Simulation summary

According to DFT (PBEsol), orthorhombic KTlAu2I4 [I222, no. 23] (biaxial ε∥ = -1.2%, (010) plane) (remark: doubtful) has a mean electron effective mass of 0.73 m_e.
At the r2SCAN meta-GGA level, monoclinic C14H24Si2 [C2/m, no. 12] (remark: doubtful: it includes the strain energy of another functional's geometry) shows a formation energy of -0.15 eV/atom.
According to vdW-DF2, monoclinic SnZn2SeS2 [C2/m, no. 12] (with the lattice vectors of SnNi2SeS2) has a density of states within about 0.4 eV of the Fermi level of 0.162 states/eV per atom.
At the DFT (PBEsol) level, orthorhombic Hg2SiTe4 [Aem2, no. 39] shows an energy relative to the I-4 order of 53.33 meV/atom.
According to HSE06 hybrid DFT, orthorhombic WCoNi6 [Fmmm, no. 69] has a net magnetic moment of 0.60 μB/atom.
At the rSCAN level, rhombohedral Ca2AuO2Cl [R-3m, no. 166] (biaxial ε∥ = -2%, (0001) plane) (remark: doubtful) shows a hole mass (harmonic mean over directions) of 0.810 m_e.
According to HSE06 hybrid DFT, cubic PtCuGaAl [F-43m, no. 216] has a formation energy of -0.59 eV/atom.
According to vdW-DF3-opt1, orthorhombic Mo2Co2Al [Immm, no. 71] (with the lattice vectors of Ti2Co2Al) has a density of states within about 0.2 eV of the Fermi level of 1.024 states/eV per atom.
At the r2SCAN meta-GGA level, CuAgGa2Se4 [Aem2] shows a formation energy of -0.51 eV/atom.
At the r2SCAN meta-GGA level, monoclinic InCrO2 [C2/m, no. 12] (biaxial ε∥ = -1.5%, (010) plane) shows a net magnetic moment of 0.00 μB/atom.
At the DFT (PBEsol) level, rhombohedral Pd8Ga6SnGe [R3, no. 146] (biaxial ε∥ = -0.5%, (0001) plane) shows a volume of 15.0 Å³/atom.
At the SOGGA level, trigonal LaAg3Sb2 [P-3m1, no. 164] shows a formation energy of -0.44 eV/atom.
At the HSE06 hybrid DFT level, cubic Fe2Al3Si [Fd-3m, no. 227] shows a formation energy of 0.01 eV/atom.
According to HSE06 hybrid DFT, trigonal Fe2Mn [P-3m1, no. 164] has a density of states within about 0.2 eV of the Fermi level of 0.455 states/eV per atom, a spin polarisation near the Fermi level of -60.58 % and a largest spin moment on one atom of 3.576 μB.
At the r2SCAN meta-GGA level, trigonal La3In2Ga [P-3m1, no. 164] shows a lattice constant a of 5.504 Å, a lattice constant c of 6.770 Å, a density of 6.694 g/cm³, a mean distance to the nearest neighbour of 3.341 Å, a shortest distance from In to its first shell of neighbours of 3.345 Å and a longest distance from In to its first shell of neighbours of 3.946 Å.
At the DFT (PBEsol) level, tetragonal Au3Al [I4/mmm, no. 139] shows a density of states within about 0.2 eV of the Fermi level of 0.298 states/eV per atom and a mean Fermi velocity of 9.352 10⁵ m/s.
At the DFT (PBEsol) level, rhombohedral K4CdAsP [R3m, no. 160] shows a computed band gap of 0.76 eV.
According to r2SCAN+D3(BJ), C5H5BrIN [P21/m] (remark: doubtful) has a hole mass (harmonic mean over directions) of 4.510 m_e.
At the HSE06 hybrid DFT level, tetragonal Ta4ZrFe5 [P4/mmm, no. 123] (pressure: 6 GPa) shows a net magnetic moment of 0.55 μB/atom.
At the rVV10 level, monoclinic C2H6Zn [P2_1/c, no. 14] (remark: doubtful: two programs disagree under rVV10) shows a volume of 9.7 Å³/atom.
At the optB86b-vdW level, orthorhombic CO2 [Cmce, no. 64] shows a volume of 14.1 Å³/atom. Measurements on CO2 (Pa-3) find a volume of 14.82 Å³/atom (150 K, diffraction).
According to MACE-MPA-0 (machine-learned potential), Hf2V3Mo2 [R-3m] has an elastic constant C44 of 39.31 GPa, a Poisson's ratio (Hill average) of 0.409, a longitudinal speed of sound in a polycrystal of 4.295 km/s, a transverse speed of sound in a polycrystal of 1.685 km/s and an elastic Debye temperature of 223.7 K.
At the HSE06+D3 level, triclinic Li4H16PN3C4O12 [P1, no. 1] shows a computed smallest direct gap of 7.281 eV.
At the r2SCAN meta-GGA level, RhPt3 [Pm-3m] (remark: without LO-TO splitting) shows a highest zone-center phonon frequency of 203 cm-1.